DFT results

CdAg$_2$SiTe$_4$ [I$\bar{4}$2m], temperature: 300
functional: Boltzmann equation in r2SCAN+rVV10
mean lattice thermal conductivity at 300 K by the Boltzmann equation in r2SCAN: 0.79 W/(m K)
lattice thermal conductivity in its worst direction at 300 K by the Boltzmann equation in r2SCAN: 0.64 W/(m K)
ratio of the best direction's lattice thermal conductivity to the worst's at 300 K by the Boltzmann equation in r2SCAN: 1.34
mean width of the phonons, as a share of their frequency, at 300 K by the Boltzmann equation in r2SCAN: 5.32 %
share of the lattice thermal conductivity that is tunnelling between modes at 300 K by the Boltzmann equation in r2SCAN: 12.86 %

Mg$_6$Se$_7$ (magnesium selenide) [P$\bar{3}$m1], temperature: 300
functional: Boltzmann equation in r2SCAN+rVV10
mean lattice thermal conductivity at 300 K by the Boltzmann equation in r2SCAN: 2.12 W/(m K)
lattice thermal conductivity in r2SCAN with dispersion forces at 300 K in the worst direction: 1.68 W/(m K)
ratio of the lattice thermal conductivity in r2SCAN with dispersion forces at 300 K in the best direction to that in the worst: 1.4
mean width of the phonons, as a share of their frequency, in r2SCAN with dispersion forces at 300 K: 4.5 %
share of the lattice thermal conductivity that is tunnelling between modes at 300 K by the Boltzmann equation in r2SCAN: 16.33 %

Cd$_2$AuGaTe$_4$ (cadmium gold gallium telluride) [I$\bar{4}$2m], temperature: 300
functional: Boltzmann equation in r2SCAN+rVV10
mean lattice thermal conductivity at 300 K by the Boltzmann equation in r2SCAN: 0.58 W/(m K)
lattice thermal conductivity in its worst direction at 300 K by the Boltzmann equation in r2SCAN: 0.56 W/(m K)
ratio of the best direction's lattice thermal conductivity to the worst's at 300 K by the Boltzmann equation in r2SCAN: 1.06
mean width of the phonons, as a share of their frequency, at 300 K by the Boltzmann equation in r2SCAN: 7.02 %
share of the lattice thermal conductivity that is tunnelling between modes at 300 K by the Boltzmann equation in r2SCAN: 19.20 %

AgAuSb2Te2 [Cc], temperature: 300
functional: Boltzmann equation in r2SCAN+rVV10
mean lattice thermal conductivity at 300 K by the Boltzmann equation in r2SCAN: 1.50 W/(m K)
lattice thermal conductivity in its worst direction at 300 K by the Boltzmann equation in r2SCAN: 0.90 W/(m K)
ratio of the best direction's lattice thermal conductivity to the worst's at 300 K by the Boltzmann equation in r2SCAN: 2.08
mean width of the phonons, as a share of their frequency, at 300 K by the Boltzmann equation in r2SCAN: 1.68 %
share of the lattice thermal conductivity that is tunnelling between modes at 300 K by the Boltzmann equation in r2SCAN: 4.43 %

indium(III) nitride, temperature: 300, grain: 20
functional: Boltzmann equation in r2SCAN+rVV10
remark: without scattering by electrons
mean lattice thermal conductivity at 300 K by the Boltzmann equation in r2SCAN: 117.85 W/(m K)
lattice thermal conductivity in its worst direction at 300 K by the Boltzmann equation in r2SCAN: 113.45 W/(m K)
ratio of the best direction's lattice thermal conductivity to the worst's at 300 K by the Boltzmann equation in r2SCAN: 1.12
mean lattice thermal conductivity in r2SCAN with dispersion forces at 300 K in grains of 20 nm: 13.29 W/(m K)
measured: thermal conductivity 1 W/(cm K) (wurtzite, 300 K)

NiAs-type MgTe [P63/mmc], temperature: 300
functional: Boltzmann equation in r2SCAN
mean lattice thermal conductivity at 300 K by the Boltzmann equation in r2SCAN: 2.55 W/(m K)
lattice thermal conductivity in its worst direction at 300 K by the Boltzmann equation in r2SCAN: 2.18 W/(m K)
ratio of the best direction's lattice thermal conductivity to the worst's at 300 K by the Boltzmann equation in r2SCAN: 1.51
mean width of the phonons, as a share of their frequency, in r2SCAN at 300 K: 5.4 %
share of the lattice thermal conductivity that is tunnelling between modes at 300 K by the Boltzmann equation in r2SCAN: 5.32 %

MnGe2O6 [Pnnm], temperature: 300, grain: 20
functional: Boltzmann equation in r2SCAN
remark: without scattering by spins
mean lattice thermal conductivity at 300 K by the Boltzmann equation in r2SCAN: 36.14 W/(m K)
lattice thermal conductivity in its worst direction at 300 K by the Boltzmann equation in r2SCAN: 24.14 W/(m K)
ratio of the best direction's lattice thermal conductivity to the worst's at 300 K by the Boltzmann equation in r2SCAN: 2.27
mean lattice thermal conductivity in r2SCAN at 300 K in grains of 20 nm: 10.7 W/(m K)

dysprosium indate [R$\bar{3}$], temperature: 300
functional: Boltzmann equation in r2SCAN
mean lattice thermal conductivity at 300 K by the Boltzmann equation in r2SCAN: 9.71 W/(m K)
lattice thermal conductivity in r2SCAN at 300 K in the worst direction: 9.30 W/(m K)
ratio of the best direction's lattice thermal conductivity to the worst's at 300 K by the Boltzmann equation in r2SCAN: 1.07
mean width of the phonons, as a share of their frequency, at 300 K by the Boltzmann equation in r2SCAN: 2.10 %
share of the lattice thermal conductivity that is tunnelling between modes at 300 K by the Boltzmann equation in r2SCAN: 3.00 %

chalcopyrite BeGeN$_2$, temperature: 300
functional: Boltzmann equation in r2SCAN
mean lattice thermal conductivity at 300 K by the Boltzmann equation in r2SCAN: 78.89 W/(m K)
lattice thermal conductivity in its worst direction at 300 K by the Boltzmann equation in r2SCAN: 74.20 W/(m K)
ratio of the best direction's lattice thermal conductivity to the worst's at 300 K by the Boltzmann equation in r2SCAN: 1.19
mean width of the phonons, as a share of their frequency, at 300 K by the Boltzmann equation in r2SCAN: 0.22 %
share of the lattice thermal conductivity that is tunnelling between modes at 300 K by the Boltzmann equation in r2SCAN: 0.39 %

silicon ditelluride [P2$_1$/c], temperature: 300
functional: Boltzmann equation in r2SCAN+rVV10
mean lattice thermal conductivity at 300 K by the Boltzmann equation in r2SCAN: 1.36 W/(m K)
lattice thermal conductivity in its worst direction at 300 K by the Boltzmann equation in r2SCAN: 0.61 W/(m K)
ratio of the best direction's lattice thermal conductivity to the worst's at 300 K by the Boltzmann equation in r2SCAN: 3.22
mean width of the phonons, as a share of their frequency, at 300 K by the Boltzmann equation in r2SCAN: 1.00 %
share of the lattice thermal conductivity that is tunnelling between modes at 300 K by the Boltzmann equation in r2SCAN: 4.00 %

GaSi$_2$PO$_2$N$_4$ [P1], temperature: 300
functional: Boltzmann equation in r2SCAN
mean lattice thermal conductivity at 300 K by the Boltzmann equation in r2SCAN: 41.30 W/(m K)
lattice thermal conductivity in r2SCAN at 300 K in the worst direction: 34.9 W/(m K)
ratio of the best direction's lattice thermal conductivity to the worst's at 300 K by the Boltzmann equation in r2SCAN: 1.31
mean width of the phonons, as a share of their frequency, at 300 K by the Boltzmann equation in r2SCAN: 0.56 %
share of the lattice thermal conductivity that is tunnelling between modes at 300 K by the Boltzmann equation in r2SCAN: 0.27 %

Ru$_4$ThAs$_{10}$P$_2$ [C2/m], temperature: 300
functional: Boltzmann equation in r2SCAN
mean lattice thermal conductivity at 300 K by the Boltzmann equation in r2SCAN: 5.27 W/(m K)
lattice thermal conductivity in its worst direction at 300 K by the Boltzmann equation in r2SCAN: 5.06 W/(m K)
ratio of the best direction's lattice thermal conductivity to the worst's at 300 K by the Boltzmann equation in r2SCAN: 1.08
mean width of the phonons, as a share of their frequency, at 300 K by the Boltzmann equation in r2SCAN: 0.65 %
share of the lattice thermal conductivity that is tunnelling between modes at 300 K by the Boltzmann equation in r2SCAN: 3.64 %

Be$_6$SiO$_8$ [P$\bar{4}$2m], temperature: 300
functional: Boltzmann equation in r2SCAN
mean lattice thermal conductivity at 300 K by the Boltzmann equation in r2SCAN: 103.06 W/(m K)
lattice thermal conductivity in its worst direction at 300 K by the Boltzmann equation in r2SCAN: 100.74 W/(m K)
ratio of the best direction's lattice thermal conductivity to the worst's at 300 K by the Boltzmann equation in r2SCAN: 1.07
mean width of the phonons, as a share of their frequency, at 300 K by the Boltzmann equation in r2SCAN: 0.25 %
share of the lattice thermal conductivity that is tunnelling between modes at 300 K by the Boltzmann equation in r2SCAN: 0.46 %

RbInSb$_4$ (rubidium indium antimonide) [C2], temperature: 300
functional: Boltzmann equation in r2SCAN+rVV10
mean lattice thermal conductivity at 300 K by the Boltzmann equation in r2SCAN: 0.82 W/(m K)
lattice thermal conductivity in its worst direction at 300 K by the Boltzmann equation in r2SCAN: 0.34 W/(m K)
ratio of the best direction's lattice thermal conductivity to the worst's at 300 K by the Boltzmann equation in r2SCAN: 3.92
mean width of the phonons, as a share of their frequency, at 300 K by the Boltzmann equation in r2SCAN: 2.50 %
share of the lattice thermal conductivity that is tunnelling between modes at 300 K by the Boltzmann equation in r2SCAN: 5.00 %

zircon (ZrSiO$_4$), temperature: 300
functional: Boltzmann equation in r2SCAN
mean lattice thermal conductivity at 300 K by the Boltzmann equation in r2SCAN: 21.52 W/(m K)
lattice thermal conductivity in r2SCAN at 300 K in the worst direction: 20.2 W/(m K)
ratio of the best direction's lattice thermal conductivity to the worst's at 300 K by the Boltzmann equation in r2SCAN: 1.20
mean width of the phonons, as a share of their frequency, at 300 K by the Boltzmann equation in r2SCAN: 0.89 %
share of the lattice thermal conductivity that is tunnelling between modes at 300 K by the Boltzmann equation in r2SCAN: 1.68 %
measured: thermal conductivity 5.02 W/(m K) (zircon, ceramic, 298 K)

zinc(II) oxide [P4$_2$/mnm], temperature: 300
functional: Boltzmann equation in r2SCAN
mean lattice thermal conductivity at 300 K by the Boltzmann equation in r2SCAN: 25.79 W/(m K)
lattice thermal conductivity in its worst direction at 300 K by the Boltzmann equation in r2SCAN: 24.26 W/(m K)
ratio of the best direction's lattice thermal conductivity to the worst's at 300 K by the Boltzmann equation in r2SCAN: 1.19
mean width of the phonons, as a share of their frequency, at 300 K by the Boltzmann equation in r2SCAN: 1.55 %
share of the lattice thermal conductivity that is tunnelling between modes at 300 K by the Boltzmann equation in r2SCAN: 0.76 %
measured: ZnO (P63mc): thermal conductivity 60 W/(m K) (300 K)